Task: estimate the GGA-PBEsol result for Nb$_{29}$N$_{49}$ in Cm.
Answer: shear modulus 75 GPa and Young's modulus 201 GPa

Task: estimate the r²SCAN result for NiAg$_6$Au$_{17}$ in P$\bar{6}$2m.
Answer: shear modulus 27 GPa and Young's modulus 77 GPa

Q: What does r²SCAN+rVV10 give for Ca$_5$Ag$_3$ in I4/mcm?
A: The shear modulus is 14 GPa and the Young's modulus is 36 GPa.

Q: What does r²SCAN+rVV10 give for ZnAl$_2$SnSb$_4$ in I$\bar{4}$?
A: The shear modulus is 30 GPa and the Young's modulus is 75 GPa.

Q: What does r²SCAN+U give for Li$_2$CuO$_2$ in Immm?
A: The shear modulus is 50 GPa and the Young's modulus is 129 GPa.

Q: What does r²SCAN+rVV10 give for LiNb2S4 in C2/m?
A: The shear modulus is 40 GPa and the Young's modulus is 98 GPa.

Experimentally, Rh (Fm-3m) has a shear modulus of 148.9 GPa (polycrystal, 293 K). Experimentally, Rh (fcc, Fm-3m) has a Young's modulus of 379 GPa (293 K).
Q: What does r²SCAN give for Rh in P6$_3$/mmc?
A: The shear modulus is 141 GPa and the Young's modulus is 363 GPa.

Q: What does GGA-PBEsol give for ScGaW$_3$O$_{12}$ in P2$_1$3?
A: The shear modulus is 24 GPa and the Young's modulus is 60 GPa.

Q: What does r²SCAN give for Y2RhGe6 in Cmce?
A: The shear modulus is 60 GPa and the Young's modulus is 150 GPa.

Task: estimate the r²SCAN result for RbV$_4$O$_{10}$ in Immm.
Answer: shear modulus 18 GPa and Young's modulus 47 GPa

Task: estimate the r²SCAN result for Na$_2$BiSbO$_6$ in P2$_1$/c.
Answer: shear modulus 85 GPa and Young's modulus 206 GPa

Task: estimate the r²SCAN result for Mg$_2$HfZrO$_6$ in R3.
Answer: shear modulus 93 GPa and Young's modulus 236 GPa

Task: estimate the r²SCAN+U result for Cs$_8$Fe$_8$SnSi$_{15}$O$_{48}$ in P1.
Answer: shear modulus 21 GPa and Young's modulus 52 GPa

Q: What does r²SCAN give for Na$_7$GdBe$_8$AlO$_4$(AsO$_4$)$_7$ in C2?
A: The shear modulus is 40 GPa and the Young's modulus is 100 GPa.

Q: What does r²SCAN+U+rVV10 give for MnCr2O8 in P-3?
A: The shear modulus is 28 GPa and the Young's modulus is 65 GPa.

Measurements on Dy2O3 (Ia-3) find a Young's modulus of 186 GPa (powder, sonic resonance). Measurements on Dy2O3 (Mn2O3 type, Ia-3) find a shear modulus of 64.4 GPa (polycrystal, 298 K, resonance).
Q: What does r²SCAN give for monoclinic Dy$_2$O$_3$ in C2/m?
A: The shear modulus is 71 GPa and the Young's modulus is 186 GPa.

Q: What does r²SCAN give for CaCo$_3$O$_6$ in Cmcm?
A: The shear modulus is 70 GPa and the Young's modulus is 178 GPa.

Task: estimate the r²SCAN result for Ni10Co5OsTe32 in C2/m.
Answer: shear modulus 17 GPa and Young's modulus 45 GPa

Task: estimate the r²SCAN+rVV10 result for Be$_3$ReO$_3$N$_2$H in Pm.
Answer: shear modulus 109 GPa and Young's modulus 275 GPa

Task: estimate the r²SCAN result for SrLa7Cr4Ru4O24 in Pm.
Answer: shear modulus 72 GPa and Young's modulus 190 GPa

Q: What does r²SCAN give for PdTi39N40 in I4?
A: The shear modulus is 184 GPa and the Young's modulus is 454 GPa.

Task: estimate the r²SCAN+rVV10 result for orthorhombic InS in Pnnm.
Answer: shear modulus 22 GPa and Young's modulus 54 GPa

Task: estimate the r²SCAN result for Mg7Pt23Au4 in Cmmm.
Answer: shear modulus 69 GPa and Young's modulus 186 GPa

Q: What does r²SCAN give for Ge$_7$SiO$_{16}$ in Pmmm?
A: The shear modulus is 156 GPa and the Young's modulus is 389 GPa.